Computed values

| Formula | Symmetry | Case | experiment | Theory | Result |
|---|---|---|---|---|---|
| Fe5Ge2 | #12 | FM ordering | - | DFT-r2SCAN | lattice constant a 8.451 Å; lattice constant b 3.193 Å; lattice constant c 6.480 Å; density 8.081 g/cm³; mean distance to the nearest neighbour 2.508 Å; β of the conventional cell 93.99 ° |
| MgPt2Ni | P4/mmm | no spin | - | DFT-PBEsol | lattice constant a 3.896 Å; lattice constant c 3.650 Å; density 14.18 g/cm³; mean distance to the nearest neighbour 2.670 Å |
| LaCoAl4 | Cmcm | - | LaCoAl4 (orthorhombic, Pmma): density = 4.61 g/cm³ | DFT-PBEsol | lattice constant a 4.107 Å; lattice constant b 15.90 Å; lattice constant c 6.608 Å; density 4.706 g/cm³; mean distance to the nearest neighbour 2.573 Å |
| ZnVO3 | C2/c | spins ferromagnetic | - | DFT-r2SCAN | lattice constant a 9.763 Å; lattice constant b 8.646 Å; lattice constant c 5.120 Å; density 5.083 g/cm³; mean distance to the nearest neighbour 1.869 Å; β of the conventional cell 96.43 ° |
| Sr2PdGa3 | #69 | - | - | DFT-r2SCAN | lattice constant a 8.849 Å; lattice constant b 9.223 Å; lattice constant c 14.88 Å; density 5.368 g/cm³; mean distance to the nearest neighbour 2.777 Å |
| CsCl-type CoSi | - | - | CoSi (P213): density = 6.58 g/cm³ | DFT-PBEsol | lattice constant a 2.753 Å; density 6.926 g/cm³; mean distance to the nearest neighbour 2.384 Å; shortest distance from Co to its first shell of neighbours 2.384 Å; longest distance from Co to its first shell of neighbours 2.384 Å |
| ordered Si0.5Sn0.5 | #156 | -1.5% (0001) biaxial strain | - | DFT-r2SCAN | lattice constant a 4.185 Å; lattice constant c 34.99 Å; density 4.594 g/cm³; mean distance to the nearest neighbour 2.577 Å; shortest distance from Si to its first shell of neighbours 2.576 Å; longest distance from Si to its first shell of neighbours 2.613 Å |
| Mn2Pt5Co | #156 | +3% (0001) biaxial strain | - | DFT-PBEsol | lattice constant a 2.815 Å; lattice constant c 16.96 Å; density 16.33 g/cm³; mean distance to the nearest neighbour 2.591 Å; shortest distance from Co to its first shell of neighbours 2.435 Å; longest distance from Co to its first shell of neighbours 2.815 Å |
| Ca2VO4 | I-42d | no spin | - | DFT-r2SCAN | lattice constant a 7.734 Å; lattice constant c 6.945 Å; density 3.119 g/cm³; mean distance to the nearest neighbour 1.940 Å |
| LaScO3 | #156 | - | LaScO3 (perovskite, Pnma): density = 5.786 g/cm³ (from unit-cell volume) | DFT-r2SCAN | lattice constant a 3.697 Å; lattice constant c 5.866 Å; density 5.545 g/cm³; mean distance to the nearest neighbour 2.195 Å |
| In3Al2Sb2As3 | #44 | +3% (010) biaxial strain | - | DFT-r2SCAN | lattice constant a 4.448 Å; lattice constant b 4.263 Å; lattice constant c 31.47 Å; density 4.823 g/cm³; mean distance to the nearest neighbour 2.656 Å; shortest distance from As to its first shell of neighbours 2.540 Å |
| Ga2S3 | #109 | uniaxial [001] strain of -2% | unstrained Ga2S3 (Cc): density = 3.65 g/cm³ (298 K) | DFT-HSE06 | lattice constant a 6.801 Å; lattice constant c 10.49 Å; density 3.224 g/cm³; mean distance to the nearest neighbour 2.245 Å; shortest distance from S to its first shell of neighbours 2.223 Å; longest distance from S to its first shell of neighbours 2.338 Å |
| Mg2PN3 | #64 | - | - | DFT-r2SCAN | lattice constant a 5.064 Å; lattice constant b 9.545 Å; lattice constant c 10.00 Å; density 3.342 g/cm³; mean distance to the nearest neighbour 1.773 Å |
| Ti8SiC3 | R-3m | - | - | DFT-r2SCAN | lattice constant a 6.186 Å; lattice constant c 16.13 Å; density 4.167 g/cm³; mean distance to the nearest neighbour 2.138 Å |
| La4PdPt3Si4 | #1 | Cm configuration | - | DFT-r2SCAN | lattice constant a 6.047 Å; lattice constant b 6.050 Å; lattice constant c 7.903 Å; density 8.451 g/cm³; mean distance to the nearest neighbour 2.696 Å |
| La4In5S13 | Pbam | - | a = 11.843, b = 21.393, c = 4.061 Å (diffraction, on the paper's own axes), density = 4.99 g/cm³ (Nd4In5S13 type, X-ray density, X-ray diffraction) | DFT-r2SCAN | lattice constant a 11.91 Å; lattice constant b 21.76 Å; lattice constant c 4.034 Å; density 4.912 g/cm³; mean distance to the nearest neighbour 2.651 Å |
| half-Heusler URhSb | - | - | a = 6.531 Å (MgAgAs type, powder, X-ray diffraction) | DFT-PBEsol | lattice constant a 6.467 Å; density 11.36 g/cm³; mean distance to the nearest neighbour 2.800 Å |
| Ru4Cu | #71 | -1.2% (001) biaxial strain | - | DFT-r2SCAN | lattice constant a 2.659 Å; lattice constant b 3.681 Å; lattice constant c 13.36 Å; density 11.88 g/cm³; mean distance to the nearest neighbour 2.594 Å; shortest distance from Ru to its first shell of neighbours 2.592 Å |
| CoRh | #62 | - | - | DFT-r2SCAN | lattice constant a 4.607 Å; lattice constant b 4.203 Å; lattice constant c 5.203 Å; density 10.67 g/cm³; mean distance to the nearest neighbour 2.570 Å |
| NiRe2O8 | P-3 | spins parallel | NiRe2O8 (P-3): a = 5.67 Å (powder, X-ray diffraction) | rev-vdW-DF2 | lattice constant a 5.682 Å; lattice constant c 6.079 Å; density 5.462 g/cm³; mean distance to the nearest neighbour 1.772 Å |
| IrB | #63 | -1.5% (010) biaxial strain | - | DFT-r2SCAN | lattice constant a 3.930 Å; lattice constant b 5.928 Å; lattice constant c 3.876 Å; density 14.94 g/cm³; mean distance to the nearest neighbour 2.107 Å; shortest distance from B to its first shell of neighbours 2.107 Å |
| monoclinic benzene (C6H6) | P21/c | - | - | HSE06+D3 | lattice constant a 5.623 Å; lattice constant b 5.560 Å; lattice constant c 7.860 Å; density 1.133 g/cm³; mean distance to the nearest neighbour 1.083 Å; β of the conventional cell 111.3 ° |
| RuCo3Si8 | #65 | P = 8 GPa | - | DFT-r2SCAN | lattice constant a 7.480 Å; lattice constant b 10.85 Å; lattice constant c 3.727 Å; density 5.516 g/cm³; mean distance to the nearest neighbour 2.276 Å; shortest distance from Ru to its first shell of neighbours 2.384 Å |
| SrSn3Ti4O12 | #38 | P = 4 GPa | - | DFT-r2SCAN | lattice constant a 7.703 Å; lattice constant b 7.660 Å; lattice constant c 8.361 Å; density 5.569 g/cm³; mean distance to the nearest neighbour 1.964 Å; shortest distance from Sn to its first shell of neighbours 2.275 Å |